Within G0W0 with spin-orbit coupling, Be2TeSe (space group P-4m2) is found to have a theoretical VBM–CBM gap of 3.0 eV.

Ir6Ba7O19 (space group C2/m) was studied in time-dependent r²SCAN, where its TDDFT principal electron energy-loss peak position equals 28.5 eV.

AlTe (aluminum monotelluride) (space group R3m) was studied in r²SCAN+D4, where its phonon thermal conductivity κph in the direction where it is highest, from the Boltzmann equation with r2SCAN at 300 K equals 25.10 W/m-K.

rock-salt ScS (space group Fm-3m) was studied in r2SCAN meta-GGA, where its calculated density equals 3.62 g/cc, its energy relative to the most stable decomposition products equals 16 meV/atom, its E_coh per atom equals 5.60 eV atom⁻¹ and its DOS(EF) equals 0.51 per eV per atom. In the lab, it shows a density of 3.59 g/cm³ (pycnometry).

Within r²SCAN+U, Li5Ni2P3O12 (space group P2_1/m) (remark: the magnetic order is undecided) is found to have a max. atomic moment of 1.70 μ_B, a Js of 0.10 T and an energy gain of the FM state over the most stable alternative spin configuration of 0.0 meV per magnetic atom.

V2OF5 (space group P1) was studied in r2SCAN meta-GGA, where its theoretical VBM–CBM gap equals 0.7 eV.

HgLaCsTe3 (space group Cmcm) was studied in HSE06 hybrid DFT, where its theoretical minimum direct band gap equals 1.83 eV and its theoretical band gap in the presence of spin-orbit coupling equals 1.58 eV.

Within r2SCAN meta-GGA, AlCo4Mn3 (space group I4/mmm) is found to have an elastic shear modulus of 125 GPa and a Young's modulus (Y) of 311 GPa.

wolframite-type scandium niobate (space group P2/c) was studied in DD-r²SCANH with spin-orbit coupling, where its theoretical VBM–CBM gap equals 5.8 eV. Experiment gives ScNbO4 (P2/c) a band gap of 4.8 eV (monoclinic wolframite-type, powder, UV-vis diffuse reflectance).

Within r2SCAN meta-GGA, PdTb3Ge3 (space group C2/m) (remark: 4f moments left out) is found to have a magnetic moment of 0.0 μB per atom.

Within r2SCAN meta-GGA, Zr5In2N3 (space group R-3m) is found to have a mean atomic volume of 16 A^3/atom.

Within r2SCAN meta-GGA, PbAu (space group P6_3/mmc) is found to have an elastic shear modulus of 17 GPa and a Young's modulus (Y) of 47 GPa.